Calculated properties

According to r2SCAN+rVV10, a vacuum-separated HfO2 (-111) slab containing 8 cation layers and constructed from the monoclinic structure (space group P21/c) (uncovered surfaces) (remark: not checked against measurements) has an effective CN in cation plane 1, numbered from the surface inward and averaged over both faces of 5.8, an effective CN in cation plane 2, numbered from the surface inward and averaged over both faces of 6.8, an effective CN in cation plane 3, numbered from the surface inward and averaged over both faces of 6.8 and an effective CN in cation plane 4, numbered from the surface inward and averaged over both faces of 6.8. According to r2SCAN-D4/SMD//B3LYP-D4 with no outer waters, the aqueous conversion of [Ni(C2H7NO)(H2O)4]²⁺ (octahedral, triplet, ligand bound by 1 alcohol OH and 1 amine N, protonated at coordinated alcohol O) to [Ni(C2H7NO)(H2O)5]²⁺ (octahedral, triplet, ligand bound by 1 amine N, protonated at alcohol O) (balanced by liquid water; ligand, in any protonation state: ethanolamine) (remark: not checked against measurements) has a standard Gibbs free energy change at 25 °C of 16.0 kJ mol⁻¹. At the DFT-PBEsol level, a single F adatom on clean α-Al2O3(0001) (remark: the same calculation in r2SCAN+rVV10 missed its lab check on barriers) shows a lowest-barrier direction's hop activation energy of 2.514 eV. According to PBE0-D3(BJ), gaseous Ga(hfac)3 (hfac: hexafluoroacetylacetonato) has a d_min(Ga-O), central atom to ligand of 1.950 Å, a largest Ga-O separation between central Ga and a ligand O of 1.965 Å, an IAO charge on the central Ga of 1.20 e and an atoms-in-molecules (AIM) charge of the central Ga atom of 2.10 e. According to rev-vdW-DF2//r2SCAN+rVV10, the reaction SiH2Cl2(g) → SiHCl2* + H* (dissociative adsorption) at the two atoms of one dimer (bare Ge and bare Ge) on clean Si(001)-2×1, with its top three layers of Ge (2.36 nm² cell) (remark: r2SCAN+rVV10 missed its lab check on barriers) has a forward reaction barrier from the adsorbed state of 0.70 eV, an ETS − E(separated reactants) of 0.33 eV, an energy barrier of the reverse step of 1.64 eV and an effective energy barrier (largest climb from any state to any later state on the path) of 0.70 eV. According to transition-state theory on rev-vdW-DF2//r2SCAN+rVV10, tetrakis(dimethylamido)hafnium adsorbed on a full inhibitor layer of butyltrihydroxysilane (bound by Si(nBu)(OH)3 + H* → SiC4H11O2* + H2O; 2.8 per nm²) on amorphous SiO2 with 4.1 OH per nm² (1.45 nm² cell, gas at 10 Pa) (remark: not checked against measurements; one patch of a glass that a learned potential made; the slab has a lower form; with estimated vibrations) has a log10(θ) at adsorption-desorption equilibrium for the intact molecule, 250 °C, reactions ignored of -7.7. According to HSE06 on r2SCAN geometries, a Zn atom (neighbours O at 1.92, 1.96, 1.99 and 2.02 Å; nearest metal Ga at 3.07 Å; 2.33 Å from the defect) at an O vacancy (charge +1; the missing O was bonded to 1 In, 1 Ga and 1 Zn; nearest metals Ga at 1.9 Å, Zn at 2.3 Å, In at 2.6 Å, Zn at 3.0 Å and In at 3.5 Å) in amorphous oxide with a metal composition of In:Ga:Zn = 4:2:3 (remark: a learned potential made the glass; it may ionize in a larger cell; this form is never the stable one in HSE06) has a Ns↑ − Ns↓ in the atom's PAW sphere of 0.000 electrons, a p-orbital spin population in the atom's PAW sphere of 0.004 electrons and a d-projected spin population within the atomic PAW sphere of 0.008 electrons. According to scalar-relativistic MP2, a single gas-phase pair of neutral Ge and Cs atoms (zero of energy at infinitely separated atoms, lowest electronic state obtained) (remark: not checked against measurements) has a pair potential V(r) at r = 1.3 Å of 64.11 eV, a pair potential V(r) at r = 1.4 Å of 44.44 eV, a pair potential V(r) at r = 1.5 Å of 30.81 eV, a pair potential V(r) at r = 1.6 Å of 21.34 eV, a pair potential V(r) at r = 1.8 Å of 10.17 eV and a pair potential V(r) at r = 2 Å of 4.725 eV. According to PBEsol on r2SCAN geometries, Al_Pd substitutional defect in amorphous Pd80Si20 (arithmetic mean over sites) (remark: not checked against measurements; a learned potential made the glass; some hops differ from the host atom's; sites were chosen for an easy hop of the host's atom) has an attractive interaction energy with a neighbouring Pd vacancy (negative if repulsive) of -0.06 eV. In the lab, Ni2Si (Pnma) shows a formation enthalpy of -141 kJ/mol (thermochemical value of Oelsen and Samson-Himmelstjerna). At the r2SCAN+rVV10//rev-vdW-DF2 in VASP level, orthorhombic Ni2Si shows a formation energy per atom of -0.53 eV atom⁻¹. According to harmonic transition-state theory on RPBE//rev-vdW-DF2, Al(N(CH3)2)3* + RuCl2(CO)3* → Al(N(CH3)2)3Cl* + RuCl(CO)3* on the Al-terminated RuAl(100) surface (remark: close to its periodic image, so may depend on the cell's size; further bonds break past the saddle) has a base-10 logarithm of the per-site forward rate constant in s⁻¹ at 200 °C and unit coverages of -4.6, a base-10 logarithm of the per-site forward rate constant in s⁻¹ at 300 °C and unit coverages of -1.8, a base-10 logarithm of the per-site forward rate constant in s⁻¹ at 400 °C and unit coverages of 0.2 and a log10 of the reverse rate coefficient in s⁻¹ per surface site at 300 °C, for unit coverages of the reacting species of -2.4. According to r2SCAN+rVV10, ZrO2 in the tetragonal P42/nmc phase with 6.25% scandium and 6.25% tantalum substitution on the cation sublattice (zero pressure, one Zr28Sc2Ta2O64 SQS) (remark: not checked against measurements) has a mean optical dielectric constant of 5.11.